tetragonal Hf2ZrGeS8 in No. 111, at 5 GPa | PBE | theoretical minimum direct energy gap: 0.608 eV
tetragonal TiTaN2 in No. 123, +2% biaxial strain in the (001) plane | PBEsol (remark: doubtful) | ΔE vs. the undeformed cell: 17.82 meV/atom
double perovskite Sr2MgWO6 in No. 87, -3% biaxial strain in the (001) plane | r2SCAN | lowest zone-centre optic mode frequency (negative when imaginary): 113.2 cm^-1 | ε_∞ (isotropic average): 4.082 | direction-averaged n(0): 2.020 | birefringence Δn (n_e − n_o): 0.019
tetragonal perovskite PbTiO3, +1.6% biaxial strain in the (110) plane | PBE0 | theoretical minimum direct energy gap: 4.511 eV
tetragonal Sr2RuNbO6 in No. 123, +1% uniaxial strain along [110] | PBE | total magnetic moment per atom: 0.12 μ_B/atom
Sn3N4 in I-43d, at 15 GPa | rSCAN | m_h* (harmonic average over directions): 0.824 m_e
AsGaAl2N4 in P-42m | PBEsol | mean atomic volume: 11.8 Å³/atom
C14 TiMn2, -2% biaxial strain in the (0001) plane | PBE | density of states N(E) averaged over approximately E_F ± 0.4 eV: 1.280 states/eV per atom | ΔE vs. the undeformed cell: 11.33 meV/atom | mean in-plane stress (negative in compression): -7.259 GPa
MoCrS6 in Fm-3m | PET-OMat-S (machine-learned potential) | lowest zone-centre optic mode frequency (negative when imaginary): -182.2 cm^-1
monoclinic GaAlB2N4 in No. 8, -2% biaxial strain in the (100) plane | r2SCAN | electron effective mass: 0.68 m_e
monoclinic Tl3AlGa2S3Se3 in No. 8 | rVV10 | mean atomic volume: 26.9 Å³/atom
In2AlAs3 in I-4m2 | PBEsol | theoretical minimum direct energy gap: 0.268 eV
cinnabar CdTe | PBEsol | lowest zone-centre optic mode frequency (negative when imaginary): 14.77 cm^-1
rhombohedral MnNiS2 in No. 166 | MACE-MPA-0 (machine-learned potential) | lowest zone-centre optic mode frequency (negative when imaginary): 24.18 cm^-1
antifluorite Mg2Sn in No. 225, +3% shear strain between [001] and [110] | optB88-vdW (remark: doubtful: differences from other cells or methods may come from unequal k-meshes, smearings or other settings) | lowest zone-centre optic mode frequency (negative when imaginary): 179.3 cm^-1
Sc2AlGaSiO8 in Cm | RPBE | theoretical VBM–CBM gap: 3.72 eV
tetragonal SrCaCu2O4 in No. 123, +1% biaxial strain in the (001) plane, other dimensions held | PW91 | theoretical VBM–CBM gap: 0.00 eV
ferroelectric NaNO2 | HSE06@PBE | theoretical VBM–CBM gap: 4.42 eV [experimental value: optical gap = 3.14 eV (293.15 K, optical absorption edge)]
orthorhombic HfVO4 in No. 65, +3% biaxial strain in the (001) plane | PBEsol | a: 6.722 Å | cell length b: 6.787 Å | unit-cell edge length c: 3.008 Å | density ρ: 7.101 g/cm3 | average nearest-neighbor distance: 1.977 Å | shortest bond length from V to its first coordination sphere: 1.955 Å
tetragonal RbGaCuP2 in No. 115 | LDA | heat of formation: -0.20 eV/atom
hexagonal WN in No. 186 | WC | heat of formation: -0.21 eV/atom [experimental value: WN (phase not stated): formation enthalpy = -24 kJ/mol, or -0.124 eV/atom]
CoRhAl in P3m1 | PW91 | theoretical VBM–CBM gap: 0.00 eV
GeTiO3 in I4/m, at 0.5 GPa | PBEsol | m_h* (harmonic average over directions): 1.034 m_e
hexagonal PbZnSe2 in No. 186 | r2SCAN (remark: without LO-TO splitting) | highest optical phonon frequency at Γ: 210 cm^-1
Ga2Al2SbAs3 in Cm | GFN1-xTB (tight binding) | mean atomic volume: 23.9 Å³/atom
rhombohedral ScInO3 in No. 155, -4.5% biaxial strain in the (0001) plane | RPBE | ΔE vs. the undeformed cell: 51.87 meV/atom | mean in-plane stress (negative in compression): -14.60 GPa
hexagonal TiB2, -1% biaxial strain in the (11-20) plane | PBEsol | theoretical VBM–CBM gap: 0.00 eV [experimental value: unstrained TiB2 (P6/mmm): band gap = 0 eV (a metal, no gap)]
monoclinic PbGeSi2O8 in No. 5 | PW91 (remark: doubtful: it includes the strain energy of another functional's geometry) | heat of formation: -1.89 eV/atom
monoclinic Ba3SrO2I4 in No. 8, -3.6% uniaxial strain along [010] | PBE | a: 15.54 Å | cell length b: 6.570 Å | unit-cell edge length c: 8.034 Å | density ρ: 4.725 g/cm3 | average nearest-neighbor distance: 2.882 Å | shortest bond length from O to its first coordination sphere: 2.382 Å
Ca2In2O5 in Ima2, -1% biaxial strain in the (001) plane | PBE (remark: doubtful) | m_h* (harmonic average over directions): 0.925 m_e
tetragonal Pb3S2Se in No. 139 | PBEsol | theoretical VBM–CBM gap: 0.34 eV
monoclinic Ta5SbAs3 in No. 8, -1% biaxial strain in the (001) plane | CHGNet 0.3.0 (machine-learned potential) | ΔE vs. the undeformed cell: 0.960 meV/atom | mean in-plane stress (negative in compression): -0.816 GPa